Simulation summary

With rVV10, we obtain for the point defect V_{Fe}× (11-fold site) in iron germanium telluride (No. 194) (simulation box of 36 atoms) a D(E) averaged from about 0.4 eV below to about 0.4 eV above EF of 0.823 states/eV per atom, a spin polarisation in the vicinity of the Fermi level of -18.65 %, a total spin magnetic moment of the cell of 35.03 μ_B and a largest local magnetic moment (spin contribution) of 2.436 μ_B. Calculations on HfCuAl2 (No. 123) with r²SCAN yield a D(E) averaged from about 0.4 eV below to about 0.4 eV above EF of 0.347 states/eV per atom. Calculations on L21 TiCo2Al with AM05 yield a D(E) averaged from about 0.4 eV below to about 0.4 eV above EF of 0.699 states/eV per atom, a spin polarisation in the vicinity of the Fermi level of 19.35 % and a largest local magnetic moment (spin contribution) of 0.398 μ_B. Experiment gives it an ordered moment of 0.35 μB (for Co). Calculations on the point defect S_{Se} in Y8SiTe3Se3 (No. 166) (1 of 6 replaced) with r²SCAN+SOC yield a D(E) averaged from about 0.4 eV below to about 0.4 eV above EF of 0.424 states/eV per atom. Calculations on S substituting for O (next to 2 Sb) in Ba3AlSb2O9 (P-3m1) (1 in 18) with r²SCAN yield a D(E) averaged from about 0.4 eV below to about 0.4 eV above EF of 0.065 states/eV per atom. With r²SCAN, we obtain for Zr4TiC5 (No. 12) a D(E) averaged from about 0.4 eV below to about 0.4 eV above EF of 0.144 states/eV per atom. Calculations on Pt substituting for Ni (site 3 of 3) in Fe6CoNi3 (P4mm) (16.7% Pt) with r²SCAN+rVV10 yield a D(E) averaged from about 0.4 eV below to about 0.4 eV above EF of 0.741 states/eV per atom, a spin polarisation in the vicinity of the Fermi level of -62.76 %, a total spin magnetic moment of the cell of 41.5 μ_B and a largest local magnetic moment (spin contribution) of 3.023 μ_B. With HSE03, we obtain for the point defect Ta_{Ni}× in TaRhNi4 (No. 216) (simulation box of 24 atoms) a D(E) averaged from about 0.4 eV below to about 0.4 eV above EF of 0.563 states/eV per atom. Calculations on the point defect Sn_{i}× in Pd3Sn2S2 (No. 199) (simulation box of 28 atoms) with r²SCAN+D3(BJ) yield a D(E) averaged from about 0.4 eV below to about 0.4 eV above EF of 0.342 states/eV per atom. Calculations on the point defect Ni_{Co} in W2IrCo (No. 123) (1 of 8 replaced) with r²SCAN+rVV10 yield a D(E) averaged from about 0.4 eV below to about 0.4 eV above EF of 0.502 states/eV per atom. With r²SCAN, we obtain for BaRu2BP (No. 107) a D(E) averaged from about 0.4 eV below to about 0.4 eV above EF of 0.297 states/eV per atom. Calculations on the point defect In_{Cu} in L12 AuCu3 (1 of 24 replaced) with PBEsol yield a D(E) averaged from about 0.4 eV below to about 0.4 eV above EF of 0.306 states/eV per atom. With r²SCAN+SOC, we obtain for CaZn4Al2 (No. 139) a D(E) averaged from about 0.4 eV below to about 0.4 eV above EF of 0.369 states/eV per atom. Calculations on a neutral Al vacancy (site 4 of 5) in Pt2Cu4Al9 (R3) (30-atom cell) with HSE06 yield a D(E) averaged from about 0.4 eV below to about 0.4 eV above EF of 0.169 states/eV per atom. Calculations on the point defect Y_{Nb} in hexagonal niobium diboride (4.17% Y-doped) with PBEsol yield a D(E) averaged from about 0.4 eV below to about 0.4 eV above EF of 0.319 states/eV per atom. Calculations on a neutral Ni-on-Ge antisite in PtNiGe (P4/nmm) (24-atom cell) with HSE06 yield a D(E) averaged from about 0.4 eV below to about 0.4 eV above EF of 0.190 states/eV per atom, a spin polarisation in the vicinity of the Fermi level of -12.67 %, a total spin magnetic moment of the cell of 2.206 μ_B and a largest local magnetic moment (spin contribution) of 1.385 μ_B. With SG4, we obtain for Zr5Mo (P4/mmm) a D(E) averaged from about 0.4 eV below to about 0.4 eV above EF of 1.519 states/eV per atom. Calculations on VO2 (P-1) with PBEsol yield a D(E) averaged from about 0.4 eV below to about 0.4 eV above EF of 0.450 states/eV per atom, a spin polarisation in the vicinity of the Fermi level of 79.62 % and a largest local magnetic moment (spin contribution) of 1.242 μ_B. With v2-sregTM, we obtain for the point defect Pt_{Sn} in cobalt distannide (No. 140) (1 of 16 replaced) a D(E) averaged from about 0.4 eV below to about 0.4 eV above EF of 0.648 states/eV per atom. Calculations on the point defect Sb_{Sn} in SnSi6C (No. 156) (1 of 4 replaced) with optB88-vdW yield a D(E) averaged from about 0.4 eV below to about 0.4 eV above EF of 0.140 states/eV per atom. Calculations on Ga substituting for Al (next to 3 Ag, 6 Al and 3 Co) in Co2AgAl2 (R3m) (1 in 14) with SOGGA (remark: doubtful: the result may owe much to the strain of another method's geometry) yield a D(E) averaged from about 0.4 eV below to about 0.4 eV above EF of 0.928 states/eV per atom, a spin polarisation in the vicinity of the Fermi level of -44.92 % and a total spin magnetic moment of the cell of 12.76 μ_B. Calculations on Sc4TaP5 (Immm) with r²SCAN yield a D(E) averaged from about 0.4 eV below to about 0.4 eV above EF of 0.269 states/eV per atom. Calculations on the point defect V_{Pt}× in PtAuGa2 (No. 164) (simulation box of 36 atoms) with HISS yield a D(E) averaged from about 0.4 eV below to about 0.4 eV above EF of 0.307 states/eV per atom. Calculations on the point defect H_{i}× in La2H5 (No. 141) (simulation box of 28 atoms) with r²SCAN yield a D(E) averaged from about 0.4 eV below to about 0.4 eV above EF of 0.147 states/eV per atom.